Calculated properties

MnWO4 (#63), neutral interstitial O, 36 atoms per supercell
functional: RS-DDH
remark: not the ground state
theoretical max. energy gap near EF: 2.648 eV
theoretical energy separation between the highest filled and lowest empty states: 2.648 eV
total magnetization of the cell: 28 μ_B
maximum atom-resolved spin moment: 4.384 μ_B

BaCrO4 (#141), Cs substituting for Ba, 1 out of 6
functional: TPSSh
remark: doubtful
theoretical max. energy gap near EF: 2.848 eV
total magnetization of the cell: 1 μ_B
maximum atom-resolved spin moment: 0.137 μ_B
measured: undoped BaCrO4 (Pnma): band gap 2.63 eV (powder, UV-visible diffuse reflectance)

Lu2Ti2O7 (#12), La substituting for Lu, 1 out of 6
functional: GGA-PBEsol
theoretical max. energy gap near EF: 3.717 eV
theoretical energy separation between the highest filled and lowest empty states: 3.717 eV

In4Ga2PAs5 (#25), neutral As-site vacancy (site 5 of 5), 24 atoms per supercell
functional: HSE06
theoretical max. energy gap near EF: 0.392 eV
theoretical energy separation between the highest filled and lowest empty states: 0.000 eV

BaAgBiS3 (#11), neutral antisite Ba on the Bi sublattice, 24 atoms per supercell
functional: r²SCAN
theoretical max. energy gap near EF: 1.746 eV
theoretical energy separation between the highest filled and lowest empty states: 0.000 eV

LiBaBO3 (#14), Ga substituting for B, 1 out of 8
functional: r²SCAN
remark: doubtful: the cell isn't fully relaxed
theoretical max. energy gap near EF: 5.022 eV
theoretical energy separation between the highest filled and lowest empty states: 5.022 eV

CsAcS2 (#166), As substituting for S, 1 out of 14
functional: DD-r2SCANH
remark: doubtful
theoretical max. energy gap near EF: 2.050 eV

Al5PSb4 (#8), As substituting for P, 1 out of 5
functional: HSE06
theoretical max. energy gap near EF: 1.390 eV
theoretical energy separation between the highest filled and lowest empty states: 1.390 eV

CdZnSi2As4 (I-4)
functional: r2SCAN0
theoretical max. energy gap near EF: 2.709 eV
theoretical energy separation between the highest filled and lowest empty states: 2.709 eV

KNa2SbCl6 (#146), Pb substituting for Na (site 1 of 2), 1 out of 8
functional: PBEsol+D3
theoretical max. energy gap near EF: 3.049 eV
theoretical energy separation between the highest filled and lowest empty states: 0.135 eV

LN-type ZnSnO3, Hf substituting for Sn, 1 out of 8
functional: HSE12s
theoretical max. energy gap near EF: 3.900 eV
theoretical energy separation between the highest filled and lowest empty states: 3.900 eV
measured: undoped ZnSnO3 (R3c): band gap 3.4 eV

ScGe2TaO8 (#82)
functional: GGA-PBEsol
theoretical max. energy gap near EF: 3.503 eV
theoretical energy separation between the highest filled and lowest empty states: 3.503 eV

Mg2GeO4 (#70), neutral Mg-site vacancy, 28 atoms per supercell
functional: DD-r2SCANH
theoretical max. energy gap near EF: 4.012 eV
theoretical energy separation between the highest filled and lowest empty states: 1.966 eV
total magnetization of the cell: 2 μ_B
maximum atom-resolved spin moment: 0.582 μ_B
measured: Mg2GeO4 (spinel, Fd-3m): optical gap 5.1 eV (film, spectroscopic ellipsometry)

HgGaAlS3Se (#1)
functional: DD-RSH-CAM
theoretical max. energy gap near EF: 3.033 eV
theoretical energy separation between the highest filled and lowest empty states: 3.033 eV

InGa7P8 (#160)
functional: SOGGA
theoretical max. energy gap near EF: 1.111 eV
theoretical energy separation between the highest filled and lowest empty states: 1.111 eV

MgBe2Zn2S5 (#160), Ga substituting for Zn (site 2 of 2), 1 out of 6
functional: r²SCAN
theoretical max. energy gap near EF: 2.410 eV
theoretical energy separation between the highest filled and lowest empty states: 0.222 eV

CaAl2S4 (#97)
functional: HSE06
theoretical max. energy gap near EF: 4.661 eV
theoretical energy separation between the highest filled and lowest empty states: 4.661 eV
measured: CaAl2S4 (Fddd): optical gap 4.83 eV (at 13 K, by optical absorption, on a single crystal)

B3As2Sb (#119), Ge substituting for As, 1 out of 10
functional: HSE06
theoretical max. energy gap near EF: 1.315 eV
theoretical energy separation between the highest filled and lowest empty states: 0.000 eV

MgZn6Se5Te2 (#160), neutral Te-site vacancy (next to 4 Zn), 42 atoms per supercell
functional: BEEF-vdW
theoretical max. energy gap near EF: 0.339 eV
theoretical energy separation between the highest filled and lowest empty states: 0.339 eV

RbMnO6I (#149), neutral interstitial H atom, 27 atoms per supercell
functional: HSE06
theoretical max. energy gap near EF: 2.124 eV
theoretical energy separation between the highest filled and lowest empty states: 1.371 eV
total magnetization of the cell: 8 μ_B
maximum atom-resolved spin moment: 2.867 μ_B

scheelite-type YVO4, Te substituting for Y, 1 out of 4
functional: HISS
theoretical max. energy gap near EF: 3.428 eV
theoretical energy separation between the highest filled and lowest empty states: 3.428 eV
total magnetization of the cell: 1 μ_B
maximum atom-resolved spin moment: 0.797 μ_B
measured: undoped YVO4 (I41/amd): band gap 3.8 eV

Al6PAs5 (#21), Zn substituting for Al (next to 3 As and 1 P), 1 out of 12
functional: HSE06
theoretical max. energy gap near EF: 1.703 eV
theoretical energy separation between the highest filled and lowest empty states: 0.000 eV

ScAuSnS2Se (#63), As substituting for Se, 1 out of 6
functional: HISS
theoretical max. energy gap near EF: 0.536 eV
theoretical energy separation between the highest filled and lowest empty states: 0.000 eV

CdZn3S4 (R3m), neutral Zn vacancy (site 1 of 3), 32-atom cell
functional: GGA-PBEsol
theoretical max. energy gap near EF: 1.594 eV
theoretical energy separation between the highest filled and lowest empty states: 0.000 eV
measured: Cd0.25Zn0.75S (alloy, P63mc): band gap 3.2 eV (film, optical absorption)

tetragonal SrMoO4, H substituting for O, H doping level: 6.25%
functional: HSE06
theoretical max. energy gap near EF: 2.920 eV
theoretical energy separation between the highest filled and lowest empty states: 2.258 eV
total magnetization of the cell: 1 μ_B

CaAl2B2O7 (R32), Cd substituting for Al, 1 in 8
functional: HISS
remark: doubtful: the cell isn't fully relaxed
theoretical max. energy gap near EF: 3.683 eV
theoretical energy separation between the highest filled and lowest empty states: 3.117 eV
total magnetization of the cell: 1 μ_B
maximum atom-resolved spin moment: 0.788 μ_B

pyrochlore Gd2Sn2O7, vanadium substituting for Sn, 1 out of 8
functional: DD-RSH-CAM
remark: doubtful
theoretical max. energy gap near EF: 5.492 eV
measured: undoped Gd2Sn2O7 (Fd-3m): band gap 4.9 eV (experimental value quoted from Pei et al.)

perovskite YGaO3
functional: M06-2X
theoretical max. energy gap near EF: 9.858 eV
theoretical energy separation between the highest filled and lowest empty states: 9.858 eV

MgCd3SeTe3 (#160), neutral Se-site vacancy, 32 atoms per supercell
functional: GW (G0W0 from r2SCAN)
theoretical max. energy gap near EF: 1.795 eV
theoretical energy separation between the highest filled and lowest empty states: 1.795 eV

MgAl2TiO6 (#146), H substituting for O (site 1 of 2), 1 out of 24
functional: GGA-PBEsol
theoretical max. energy gap near EF: 3.422 eV
theoretical energy separation between the highest filled and lowest empty states: 0.038 eV

SrHfP2O8 (#12), Ge substituting for P, 1 out of 6
functional: r2SCAN+D3(BJ)
theoretical max. energy gap near EF: 4.643 eV
theoretical energy separation between the highest filled and lowest empty states: 0.884 eV

orthorhombic antiperovskite Sr3SiO, P substituting for O, P doping level: 25%
functional: r2SCAN+rVV10
remark: doubtful: the moment doesn't fit the electron count, so bands are partly filled on this k-mesh
theoretical max. energy gap near EF: 0.841 eV
theoretical energy separation between the highest filled and lowest empty states: 0.000 eV
measured: undoped Sr3SiO (Pnma): band gap 0.84 eV (powder, diffuse reflectance)